First-principles data

DFT-LDA run on rhombohedral Ga₂STe (R3̄m), +1% isotropic strain within the (101̄0) plane finished: volume = 21 Å³ per atom
DFT-LDA run on tetragonal MgO₂Sn (I4mm) finished: volume = 17 Å³ per atom
HSE06 hybrid DFT run on zinc-blende AlP (F-43m) finished: computed smallest direct gap = 4.434 eV [measured: smallest direct gap = 3.62 eV (experimental value from Madelung's handbook)]
LDA (VWN) run on hexagonal AlAu₂Cu₂In (P6̄m2) finished: density of states at the Fermi level = 0.203 states/eV per atom
PET-MAD-S 1.6 (machine-learned potential) run on monoclinic Al₃In₄N₈Y (Cm) finished: shear modulus (Hill average) = 65.67 GPa, Young's modulus (Hill average) = 172.6 GPa, Poisson's ratio (Hill average) = 0.314, longitudinal speed of sound in a polycrystal = 6.566 km/s, transverse speed of sound in a polycrystal = 3.419 km/s, elastic Debye temperature = 476.1 K
DFT (PBEsol) run on orthorhombic BrCl₂Cs₃ (Immm), under uniaxial strain of -3.6% in the [100] direction finished: computed smallest direct gap = 4.518 eV
DFT-LDA run on ReS₄V, 2D sheet, uniaxially strained by +4.5% along a shortest lattice vector finished: ionization potential = 5.9 eV
WC run on tetragonal CdGa₂GeN₄ (I4̄), under biaxial strain of +1.5% in the (001) plane, other dimensions fixed finished: mean electron effective mass = 0.11 electron masses
DFT (PBEsol) run on K3TeF (Pm-3m), -2.4% biaxial strain in the (001) plane finished: volume = 27 Å³ per atom
WC run on Br₃ClMgNi, 2D sheet finished: largest spin moment on one atom = 1.371 μB
DFT (PBEsol) run on SrPbTi2O6 (Amm2), -2% biaxial strain in the (001) plane (remark: doubtful) finished: mean electron effective mass = 0.81 electron masses
PBE+D3 run on hexagonal As₃Cd₄Cu (P6̄m2) finished: density of states within about 0.2 eV of the Fermi level = 0.317 states/eV per atom
revPBE+D3 run on ZnSnO2 (P4/nmm) (remark: doubtful) finished: mean electron effective mass = 0.37 electron masses
PBE+D3(BJ) run on monoclinic Mo₄S₄SeTe₃ (Cm) finished: computed band gap = 0.3 eV
optB88-vdW run on tetragonal AuCs₂F₄ (I4/mmm) (remark: doubtful: it includes the strain energy of another functional's geometry) finished: formation energy = -2.3 eV per atom
EAM (force field) run on trigonal AuPd₂ (P3̄m1) (remark: without LO-TO splitting) finished: highest zone-center phonon frequency = 174 cm⁻¹
DFT (PBE) run on tetragonal Ge₂HfO₈Zr (I4̄), +3% isotropic strain within the (001) plane finished: mean electron effective mass = 0.85 electron masses
DFT-LDA run on trigonal LaYO₃ (lanthanum yttrium oxide) (P3̄m1), +1.2% isotropic strain within the (0001) plane finished: volume = 14 Å³ per atom
rSCAN run on 3C-silicon carbide finished: formation energy = -0.4 eV per atom [measured: formation enthalpy = -62.7 kJ/mol, or -0.325 eV/atom (3C, 298 K)]
DFT (PBEsol) run on monoclinic HfTiO₄ (hafnium titanate) (C2/m), under uniaxial strain of +1.5% in the [010] direction finished: longest distance from Ti to its first shell of neighbours = 2.169 Å, mean transverse strain = -0.443 %
PW91 run on TaNb5N6 (P-6m2), +2.4% biaxial strain in the (0001) plane finished: density of states within about 0.4 eV of the Fermi level = 0.248 states/eV per atom
DFT-LDA run on rock-salt barium sulphide (Fm3̄m) finished: computed smallest direct gap = 1.986 eV [measured: smallest direct gap = 3.94 eV (NaCl structure, 2 K, at X)]
LDA+U run on hexagonal Br₂MoP₂V (P6̄m2), in the MoVP₂Cl₂ lattice finished: density of states within about 0.2 eV of the Fermi level = 0.891 states/eV per atom
DFT (PBE) run on cubic Li₅OSb (F4̄3m), in the Li₅BiO lattice finished: hole mass (harmonic mean over directions) = 0.222 m_e
GFN1-xTB (tight binding) run on W3MoS2Se6 (P3m1) finished: volume = 18 Å³ per atom
RPBE run on CaF2-type nickel disilicide, under uniaxial strain of -3% in the [001] direction finished: computed band gap = 0.0 eV
r2SCAN meta-GGA run on rhombohedral Co₃IrSi₄ (R3), under uniaxial strain of -1% in the [0001] direction (remark: without LO-TO splitting) finished: highest zone-center phonon frequency = 444 cm⁻¹
MACE-MPA-0 (machine-learned potential) run on orthorhombic GePdPtSi (Pmc2₁) finished: volume = 16 Å³ per atom
r²SCAN+rVV10 run on Au2CuSn3 (C2/m), +2% uniaxial strain along [010] finished: computed band gap = 0.0 eV
r2SCAN meta-GGA run on orthorhombic MgO₆Sc₂Sn (Imm2) finished: computed band gap = 2.1 eV
DFT (PBEsol) run on orthorhombic Ca₂K₃O₆Sb (Fddd), under uniaxial strain of -2.4% in the [010] direction finished: energy relative to the unstrained cell = 3.787 meV/atom, uniaxial stress, positive in tension = -3.351 GPa
DFT (PBEsol) run on BiSbTe3, sheet, -1.5% uniaxial strain in its plane, at right angles to a shortest lattice vector finished: electron affinity = 4.3 eV